Within HSE06 hybrid DFT, CsCaYTe3 (cesium calcium yttrium telluride) in #63 is found to have a theoretical widest gap near the Fermi level of 2.309 eV and a theoretical gap between filled and empty levels of 2.309 eV.
Within HSE06+D3(BJ), Ge2N4Sn in #74 is found to have a theoretical widest gap near the Fermi level of 2.020 eV and a theoretical gap between filled and empty levels of 2.020 eV.
As measured, Mo0.5W0.5Se2 (monolayer, P63/mmc) has an optical gap of 1.57 eV (monolayer, 300 K, photoluminescence). WMoSe4 (tungsten molybdenum selenide) in #187 (-1.2% biaxial strain in the (0001) plane) was studied in HSE06 hybrid DFT, where its theoretical widest gap near the Fermi level equals 1.336 eV and its theoretical gap between filled and empty levels equals 1.336 eV.
Within DFT-LDA, a neutral N vacancy (next to 2 Al and 4 Sc) in ScAlN2 in P4/mmm (32-atom cell) is found to have a theoretical widest gap near the Fermi level of 0.240 eV and a theoretical gap between filled and empty levels of 0.000 eV.
Within HSE06@PBE, a neutral O interstitial defect in C4Si3Sn in #160 (periodic cell with 32 atoms) is found to have a theoretical widest gap near the Fermi level of 1.038 eV and a theoretical gap between filled and empty levels of 1.038 eV.
In the lab, undoped SrSb2O6 (P-31m) shows a band gap of 5.0 eV (powder, optical). A neutral Sb vacancy in PbSb2O6-type SrSb2O6 in P-31m (27-atom cell) was studied in PBEsol+D3, where its theoretical widest gap near the Fermi level equals 1.748 eV and its theoretical gap between filled and empty levels equals 0.245 eV.
Within DFT (PBE), a neutral vacancy on the S sublattice (next to 2 Nb and 1 Re) in a sheet of NbMoReS6 (niobium molybdenum rhenium sulfide) (periodic cell with 27 atoms) is found to have a theoretical widest gap near the Fermi level of 0.844 eV and a theoretical gap between filled and empty levels of 0.844 eV.
In the lab, CSi (2H, P63mc) shows a band gap of 3.3 eV (298 K, indirect, approximate). CSi in #156 was studied in GFN1-xTB (tight binding), where its theoretical widest gap near the Fermi level equals 2.231 eV and its theoretical gap between filled and empty levels equals 2.231 eV.
A neutral Se antisite on the S site (site 2 of 2) in S2Se3TeZn6 in #156 (periodic cell with 36 atoms) was studied in HSE06@PBE (remark: doubtful: the cell may not be fully relaxed), where its theoretical widest gap near the Fermi level equals 1.229 eV and its theoretical gap between filled and empty levels equals 1.229 eV.
A P substitutional on Se (next to 4 Zn) in Cd2Se3Te2Zn3 in #8 (1-in-9 replacement) was studied in DFT (PBEsol), where its theoretical widest gap near the Fermi level equals 0.468 eV and its theoretical gap between filled and empty levels equals 0.000 eV.
Within HSE06 hybrid DFT, a neutral vacancy on the Se sublattice in MoS3SeW in #156 (periodic cell with 24 atoms) is found to have a theoretical widest gap near the Fermi level of 1.054 eV and a theoretical gap between filled and empty levels of 1.054 eV.
Within HSE06 hybrid DFT, Bi substituting for Se (6-fold site) in a sheet of Sb4SSe2Te3 (1 in 4) (remark: doubtful) is found to have a theoretical widest gap near the Fermi level of 0.652 eV, a net spin moment of the cell of 0.497 μB and a largest spin moment on one atom of 0.103 μB.
InS6Sb3 in #8 was studied in DFT-LDA, where its theoretical widest gap near the Fermi level equals 0.349 eV and its theoretical gap between filled and empty levels equals 0.349 eV.
In experiments on SSeW (P3m1), the optical gap is 1.89 eV (film, 1 layer, 4 K, reflectance contrast and photoluminescence). A neutral Se antisite on the S site in SSeW in #187 (periodic cell with 24 atoms) was studied in GFN1-xTB (tight binding), where its theoretical widest gap near the Fermi level equals 1.408 eV and its theoretical gap between filled and empty levels equals 1.408 eV.
Mg2SnSiN4 in I-4 was studied in PBE+SOC, where its theoretical widest gap near the Fermi level equals 2.164 eV and its theoretical gap between filled and empty levels equals 2.164 eV.
Within r2SCAN meta-GGA, a N substitutional on O (next to 1 Mo) in WMoO6 (tungsten molybdenum oxide) in #85 (x_N = 8.33%) is found to have a theoretical widest gap near the Fermi level of 0.202 eV and a theoretical gap between filled and empty levels of 0.000 eV.
Li3AgBe4P4 (lithium silver beryllium phosphide) in #107 was studied in PBE0@PBE, where its theoretical widest gap near the Fermi level equals 2.118 eV and its theoretical gap between filled and empty levels equals 2.118 eV.
AlAsInP in #160 was studied in DFT (PBEsol), where its theoretical widest gap near the Fermi level equals 1.306 eV and its theoretical gap between filled and empty levels equals 1.306 eV.
Experimentally, Al0.8Ga0.2Sb (alloy, F-43m) has a band gap of 1.49 eV (300 K, cast ingot, p-type 8.6e17 to 2.8e18 cm-3, optical). Within vdW-DF-cx, a Te substitutional on Sb (next to 4 Al) in GaAl4Sb5 (gallium aluminum antimonide) in #44 (x_Te = 10%) is found to have a theoretical widest gap near the Fermi level of 0.862 eV and a theoretical gap between filled and empty levels of 0.000 eV.
Experimentally, SrAl4O7 (C2/c) has an optical gap of 5.11 eV (powder, doped with 15% Dy3+, combustion synthesis, UV absorption). The neutral Sr self-interstitial in SrAl4O7 (strontium aluminum oxide) in #15 (periodic cell with 24 atoms) was studied in HSE06@PBE, where its theoretical widest gap near the Fermi level equals 3.494 eV and its theoretical gap between filled and empty levels equals 3.494 eV.
Within DFT (PBE), a Mg substitutional on Al (site 1 of 2) in GaAlN2 (gallium aluminum nitride) in #156 (1-in-8 replacement) is found to have a theoretical widest gap near the Fermi level of 2.595 eV and a theoretical gap between filled and empty levels of 0.000 eV.
Within mBJ, an Al substitutional on Ge (site 2 of 3) in C6Ge5Si in #157 (x_Al = 6.67%) is found to have a theoretical widest gap near the Fermi level of 1.158 eV and a theoretical gap between filled and empty levels of 0.000 eV.
Within DFT (PBE), an Ag substitutional on Hg in Cd2HgZnS4 (cadmium mercury zinc sulfide) in #156 (1-in-4 replacement) (remark: doubtful: the moment doesn't fit the electron count, so bands are partly filled on this k-mesh) is found to have a theoretical widest gap near the Fermi level of 0.719 eV and a theoretical gap between filled and empty levels of 0.000 eV.
Within B3LYP, Mg4SSe3 in #160 is found to have a theoretical widest gap near the Fermi level of 4.271 eV and a theoretical gap between filled and empty levels of 4.271 eV.